| formula | space group | case | theory | remark | result | experiment |
|---|---|---|---|---|---|---|
| hexagonal HfB2 | - | - | optB88-vdW | - | V/N 9.9 Å³/atom | volume 9.90 Å³/atom (diffraction) |
| rock-salt TiC | Fm-3m, #225 | +1.6% equibiaxial strain in (110) | GFN1-xTB (tight binding) | without LO-TO splitting | highest Γ-point phonon frequency 378 cm^-1 | - |
| α-GeTe | R3m | -1% biaxial strain in the (0001) plane | GGA-PBEsol | doubtful: the gap is so narrow that the bands may be inverted | me* 0.08 m₀ | - |
| BN | Fmm2, #42 | +1% equibiaxial strain in (010) | rev-vdW-DF2 | - | calculated band gap 3.32 eV | unstrained BN (phase not stated): band gap 6.4 eV (300 K, indirect) |
| BAlN2 | P-4m2 | - | PET-OMAD-S (machine-learned potential) | - | E_f -1.09 eV/atom | - |
| B2NAs | P-4m2, #115 | -2% equibiaxial strain in (001) | r²SCAN | - | V/N 9.3 Å³/atom | - |
| LiAlSi | F-43m, #216 | -1% equibiaxial strain in (110) | GGA-PBEsol | without LO-TO splitting | highest Γ-point phonon frequency 386 cm^-1 | - |
| half-Heusler YNiSb | - | +2.4% equibiaxial strain in (001) | GW (G₀W₀@PBEsol) | - | calculated band gap 0.66 eV | - |
| Na3As-type Na3P | - | - | GGA-PBEsol | - | directionally averaged hole effective mass (harmonic mean) 0.230 m₀ | - |
| cubic BaSnO3 | Pm-3m, #221 | external pressure of 10 GPa | GGA-PBE | doubtful | directionally averaged hole effective mass (harmonic mean) 0.975 m₀ | - |
| NbPd2 | Immm, #71 | - | GGA-PBEsol | - | bulk modulus K 223 GPa | - |
| TiRhCoAl | P4mm, #99 | - | GGA-PBEsol | - | V/N 13.0 Å³/atom | - |
| BPS4 | I-4, #82 | - | r²SCAN | doubtful: it includes the strain energy of another functional's geometry | E_f -0.37 eV/atom | - |
| Ta2IrCu | I4/mmm, #139 | - | SevenNet-0 (machine-learned potential) | - | V/N 15.6 Å³/atom | - |
| 2H-SnS2 | P-3m1, #164 | external pressure of 3 GPa | PBEsol+D3(BJ) | - | calculated lowest direct band-gap energy E_dir 1.531 eV | SnS2 (CdI2 type, P-3m1) at ambient pressure: smallest direct gap 2.88 eV (single crystal, forbidden direct transitions, optical absorption) |
| HfNiSi | F-43m | - | SCAN | - | bulk modulus K 171 GPa | - |
| K2NiF6 | Fm-3m, #225 | - | GGA-PBEsol | - | V/N 14.6 Å³/atom | - |
| HfTiN2 | R3m | - | PET-MAD-S 1.6 (machine-learned potential) | - | lowest Γ-point phonon frequency excluding acoustic modes (imaginary reported as negative) 136.6 cm^-1 | - |
| InGaN2 | P3m1, #156 | +1.2% equibiaxial strain in (0001) | GGA-PBEsol | - | unit-cell edge length a 3.391 Å; c 5.453 Å; calculated density 6.500 g cm⁻³; mean nearest-neighbor separation 2.001 Å; shortest center-to-vertex distance in the N coordination polyhedron 1.929 Å; maximum first-shell N–neighbour separation r_max 2.170 Å | - |
| MgZnSe2 | P3m1 | -0.5% biaxial strain in the (0001) plane | HSE06@PBE | - | calculated band gap 2.67 eV | - |
| SrCa | P4/mmm, #123 | - | GGA-PBEsol | - | polycrystalline shear modulus in the Voigt-Reuss-Hill approximation 6.82 GPa; Hill-averaged Young's modulus 17.72 GPa; frequency of the highest optical mode at Γ in the computed cell 141.5 cm^-1; mixing enthalpy (reference states: Ca and Sr, both in space group Fm-3m) 15.98 meV atom⁻¹; νH 0.299; longitudinal sound speed in the polycrystalline material 3.215 km/s | - |
| SnGe | Pmma, #51 | - | GGA-PBEsol | - | elastic-constant Debye temperature TD 240.9 K | - |
| AlSb | - | - | GW (G₀W₀@PBE) | - | calculated band gap 1.64 eV | band gap 1.6 eV (sphalerite, 298 K) |
| HfSiC2 | R3m, #160 | - | GLLB-SC | - | directionally averaged hole effective mass (harmonic mean) 1.187 m₀ | - |
| YZn5 | P6/mmm, #191 | - | r²SCAN | - | density of electronic states g(E) within roughly 0.2 eV on either side of the Fermi level 0.294 states/eV per atom | - |
| SiSn | Imm2, #44 | - | GGA-PBEsol | - | V/N 28.3 Å³/atom | - |
| NbZrN2 | P4/nmm, #129 | - | GGA-PBEsol | - | V/N 11.1 Å³/atom | - |
| φ-AgIn2 | I4/mcm, #140 | -1% equibiaxial strain in (001) | GGA-PBEsol | - | density of electronic states g(E) within roughly 0.2 eV on either side of the Fermi level 0.390 states/eV per atom; ħω_p (directional average) 8.132 eV; in-plane Drude plasma frequency 8.296 eV; c-axis Drude plasma frequency 7.792 eV; ρ × λ (directional average) 9.335 10⁻¹⁶ Ω m²; resistivity–mean free path product in the basal plane 9.053 10⁻¹⁶ Ω m² | - |
| Mg2Si | Fm-3m | +1.5% uniaxial strain along [001] | LAK | - | V/N 21.2 Å³/atom | unstrained Mg2Si (Fm-3m): volume 21.34 Å³/atom (diffraction) |
| Pt2Al3 | P-3m1 | - | GGA-PBE | - | V/N 16.3 Å³/atom | - |
| alpha-Li2O | - | external pressure of 10 GPa | LDA | - | calculated lowest direct band-gap energy E_dir 6.601 eV | - |
| D022 TaAl3 | I4/mmm, #139 | - | GGA-PBE | - | density of electronic states g(E) within roughly 0.2 eV on either side of the Fermi level 0.165 states/eV per atom; Fermi velocity averaged over the Fermi surface 3.481 10⁵ m/s | - |